1. MgAl2Se4 (space group I-42m, #121): EV93 (remark: doubtful) m_h* (harmonic average over directions) 1.062 m_0
2. RuAl (space group P2/m, #10): SG4 atomic volume 13 Å³/atom; vs experiment: RuAl (Pm-3m): volume = 13.39 Å³/atom (diffraction)
3. CsKRb2Mg4Sb4 (space group I4mm, #107): HSE06 hybrid DFT calculated min. direct gap 1.691 eV
4. Ba4Li3AgP4 (space group Imm2, #44): AM05 m_h* (harmonic average over directions) 0.308 m_0
5. La2Rh3Au (space group R-3m, #166), in the La2Rh3Ni lattice: r2SCAN meta-GGA D(E) averaged from about 0.2 eV below to about 0.2 eV above E_F 0.569 states/eV per atom, Drude ħω_p (rms average over x, y and z) 3.975 eV, unscreened plasma energy in the basal plane 3.963 eV, unscreened plasma frequency along c 3.999 eV, directionally averaged resistivity–mean free path product 13.75 10⁻¹⁶ Ω m², resistivity–mean free path product in the basal plane 13.68 10⁻¹⁶ Ω m²
6. ReCoGe (space group P63/mmc): PET-OMat-S (machine-learned potential) enthalpy of formation 0.2 eV atom⁻¹
7. Fe2BiSbO8 (space group Immm, #71): r2SCAN+rVV10 highest spin magnetic moment among all atomic sites 4.043 μ_B
8. GdCuMnGe2 (space group I-4m2, #119), -1.2% biaxial strain parallel to (100): PBEsol+U net magnetic moment μ 2.0 μB/atom
9. LiHfIrSn (space group F-43m): DFT-LDA static dielectric constant ε_0 26
10. Sn4S5 (space group I4/m, #87): HSE06 hybrid DFT atomic volume 24 Å³/atom
11. Ga2TeS (space group R3m, #160): HSE06 hybrid DFT enthalpy of formation -0.2 eV atom⁻¹
12. BaYAuTe3 (space group P21/m), on the lattice of BaScAuTe3: B1WC calculated min. direct gap 1.036 eV
13. CaTlSCl (space group R3m): r2SCAN+rVV10 calculated bandgap 2.8 eV
14. Ta5Rh (space group P4/mmm, #123), -1% biaxial strain parallel to (001): r2SCAN+SOC D(E) averaged from about 0.2 eV below to about 0.2 eV above E_F 0.776 states/eV per atom, ΔE vs. the undeformed cell 3.349 meV atom⁻¹, ⟨σ_∥⟩ (tension positive) -3.066 GPa
15. chalcopyrite MgSiAs2, +1.5% biaxial strain parallel to (001): SevenNet-l3i5+D3(BJ) (machine-learned potential) ΔE vs. the undeformed cell 1.751 meV atom⁻¹, ⟨σ_∥⟩ (tension positive) 0.809 GPa
16. Sn5Si2C (space group P3m1, #156), 2 GPa: HSE06 hybrid DFT atomic volume 25 Å³/atom
17. In2S2Se (space group Imm2, #44): r2SCAN meta-GGA m_h* (harmonic average over directions) 1.021 m_0
18. Cs2Sn2Br2Cl3I (space group Amm2, #38): HSE06 hybrid DFT m_h* (harmonic average over directions) 0.179 m_0
19. MgCd3SeTe3 (space group Pmm2), -1% uniaxial strain along [010]: optPBE-vdW atomic volume 34 Å³/atom
20. TiNbSi (space group P4/nmm): DFT (PBEsol) atomic volume 16 Å³/atom
21. ZrRuAl (space group P-62m, #189): DFT (PBEsol) (remark: without LO-TO splitting) top zone-centre optical mode 349 cm^-1
22. Ru3PtCu2Al6 (space group I4mm, #107): TM atomic volume 13 Å³/atom
23. Cu2ZrP2 (space group P-3m1), +4.5% uniaxial strain along [0001], other dimensions held: HSE06 hybrid DFT (remark: without LO-TO splitting) top zone-centre optical mode 312 cm^-1
24. NiC2N2SeS (space group Cm, #8): optB88-vdW net magnetic moment μ 0.3 μB/atom
25. Ti6PdIn (space group Pm-3): DFT-LDA atomic volume 16 Å³/atom
26. MgAu2Se4 (space group I4_1/a, #88): r2SCAN meta-GGA mass density 7.793 g/cm3, avg. NN distance r_NN 2.520 Å, unit cell dimension a 7.019 Å, length of lattice vector c 12.70 Å, ⟨d_NN⟩ (Se site, 3-fold coordination) 2.586 Å
27. MgLu2GeO6 (space group R3, #146), +2.4% biaxial strain parallel to (0001): r2SCAN+SOC atomic volume 11 Å³/atom
28. RbLiTeBr6 (space group P312): PBEsol+D3 (remark: doubtful: it relaxed to a cell whose proportions differ from the given one's by over 8%; without LO-TO splitting) top zone-centre optical mode 297 cm^-1
29. K3CuO2 (space group Ibam, #72): SevenNet-l3i5 (machine-learned potential) enthalpy of formation -1.0 eV atom⁻¹
30. Ge5SSe3Te (space group R3m, #160), under biaxial strain of +1% in the (0001) plane, other dimensions fixed: DFT (PBEsol) lowest optical phonon frequency at Γ (imaginary shown as negative) 38.76 cm^-1
31. CsAlS2 (space group C2/c, #15): evGW@r2SCAN calculated bandgap 6.1 eV
32. NaLuBi2O6 (space group R3, #146): DD-RSH-CAM calculated min. direct gap 2.301 eV